Simulation summary

[PET-MAD-S 1.6 (machine-learned potential)] Cd2MgO3 in P-3m1, trigonal: V/N = 12 Å³/atom
[GFN1-xTB (tight binding)] NiAs-type AlAs, (0001) biaxial strain, ε = -1.2% (remark: doubtful: it relaxed to a cell whose proportions differ from the given one's by over 8%): V/N = 16 Å³/atom [measured: unstrained AlAs (F-43m): volume 22.67 Å³/atom (diffraction)]
[HSE06 hybrid DFT] HgAg2SiOTe3 in Cm, monoclinic: V/N = 29 Å³/atom
[DFT-LDA] SnSb2S2Te2 in R3m: V/N = 27 Å³/atom
[r2SCAN meta-GGA] Al3CoTi2 in R-3m, rhombohedral: V/N = 15 Å³/atom
[HSE12s] Bi2Zn2SrBa3Sb2 in Pm, monoclinic: V/N = 36 Å³/atom
[DFT (PBEsol)] ScYNa2Se2S2 in P2/m, monoclinic: V/N = 22 Å³/atom
[optB88-vdW] BaGe2Sn3 in P6/mmm: V/N = 30 Å³/atom
[MACE-MPA-0 (machine-learned potential)] AuNb6Ta in Pm-3, cubic: V/N = 18 Å³/atom
[r2SCAN+D3(BJ)-ATM] SnHg2SiAs4 in I-4, tetragonal: V/N = 26 Å³/atom
[r2SCAN meta-GGA] In2YCsI4Br2 in P1, triclinic, -1% uniaxial strain parallel to [001]: V/N = 47 Å³/atom
[HSE06 hybrid DFT] BiNa2Rb in Fm-3m, cubic: V/N = 32 Å³/atom